{"formula": "orthorhombic tungsten sulfoselenide", "sg": "Pnma", "xc": "the study of doping limits (r2SCAN+rVV10, against HSE06's band edges)", "n-type Fermi-level limit below EC [eV]": -1.01, "p-type doping limit above the VBM [eV]": -1.99}
{"formula": "MoFeAs2", "sg": "Pnma", "xc": "r²SCAN", "ΔEf [eV/atom]": -0.18}
{"formula": "cubic Fe₂Nb", "sg": "Fd3̄m", "case": "(311) surface", "xc": "r²SCAN", "electron work function [eV]": 4.23}
{"formula": "monoclinic Ge₅Ir₂", "sg": "C2/c", "xc": "r²SCAN", "average volume per atom [A^3/atom]": 16.9}
{"formula": "Rh3PdIn4", "sg": "I4/mmm", "xc": "r²SCAN", "average volume per atom [A^3/atom]": 16.7}
{"formula": "orthorhombic Ga₃InN₄", "sg": "Pmc2₁", "xc": "HSE", "theoretical Eg^dir [eV]": 2.19, "theoretical band-gap energy (incl. SOC) [eV]": 2.19, "lab value": "In0.25Ga0.75N (alloy, wurtzite, P63mc): band gap = 2.71 eV (film, spectroscopic ellipsometry)"}
{"formula": "TiRu2OsAl2", "sg": "P-3m1", "xc": "r²SCAN", "density [g cm⁻³]": 9.95, "decomposition energy ΔEd (compound minus competing phases) [meV per atom]": 19, "cohesive energy (E_coh) [eV/atom]": 6.16, "DOS(EF) [per eV per atom]": 0.70}
{"formula": "Lu5Cu4Zr10N20", "sg": "C2/m", "xc": "r²SCAN", "DOS(EF) [per eV per atom]": 0.291}
{"formula": "monoclinic La₃O₁₂Y₅", "sg": "Pm", "xc": "HSE", "ΔEf [eV/atom]": -3.59}
{"formula": "A-type dysprosium oxide", "case": "(011̄1) surface", "xc": "r²SCAN", "surface energy γ [J/m²]": 1.08}
{"formula": "tetragonal Ba₃O₄Pt", "sg": "I4/mmm", "xc": "r²SCAN", "K0 [GPa]": 92}
{"formula": "YInP2", "sg": "P3m1", "xc": "r2SCAN+rVV10", "shear modulus [GPa]": 29, "E-modulus [GPa]": 76}
{"formula": "Nb5GaAs2", "sg": "I4/mcm", "case": "interstitial O", "xc": "r²SCAN", "change in total magnetic moment of the cell on adding one O atom [Bohr magnetons]": 0.00}
{"formula": "Heusler Co₂MnTi", "case": "(111) surface", "xc": "r²SCAN", "surface energy γ [J/m²]": 2.71}
{"formula": "cubic Cu₃Pd₁₂Sb₄", "sg": "I4̄3d", "case": "(111) surface", "xc": "RPBE", "DFT (RPBE) adsorption energy for H* [eV]": -0.37, "DFT (RPBE) adsorption energy for S* [eV]": -1.03, "ΔE_H* − ΔE_S* (RPBE) [eV]": 0.66}
{"formula": "orthorhombic La₂Pt", "sg": "Pnma", "case": "(001) surface", "xc": "r²SCAN", "surface energy γ [J/m²]": 0.67}
{"formula": "monoclinic NaO₅V₂", "sg": "C2/m", "xc": "r²SCAN", "maximum local moment m_max [Bohr magnetons]": 0.41, "magnetisation μ0M [T]": 0.00, "energy by which FM order is favored over the best competing order [meV per magnetic atom]": -4}
{"formula": "monoclinic silicon", "sg": "C2/m", "xc": "r²SCAN", "average volume per atom [A^3/atom]": 20.1, "lab value": "Si (Fd-3m): volume = 20.02 Å³/atom (300 K, diffraction)"}
{"formula": "orthorhombic BrNO₂Rb₂", "sg": "Pbca", "xc": "HSE06+D3", "average volume per atom [A^3/atom]": 26.6}
{"formula": "monoclinic N₇Sc₅Ti₄", "sg": "C2/m", "xc": "r²SCAN", "ΔEf [eV/atom]": -1.87}
{"formula": "tetragonal Er₄N₄W", "sg": "I4/m", "xc": "r²SCAN", "density [g cm⁻³]": 11.76, "decomposition energy ΔEd (compound minus competing phases) [meV per atom]": 353, "DOS(EF) [per eV per atom]": 0.40}
{"formula": "cubic germanium disulfide", "sg": "I2₁3", "xc": "r2SCAN+rVV10", "net spin moment [μB per atom]": 0.00}
{"formula": "Ca3TeO6", "sg": "R3", "xc": "r²SCAN", "average volume per atom [A^3/atom]": 13.3}
{"formula": "rhombohedral MgO₂V", "sg": "R3̄m", "case": "(101̄4) surface, on: cation", "xc": "r2SCAN+U", "adsorption energy of CO at a cation site [eV]": -1.23, "adsorption energy of H₂O at a cation site [eV]": -0.72, "ΔΔE_ads(CO − H₂O) at a metal/metalloid ion site [eV]": -0.51}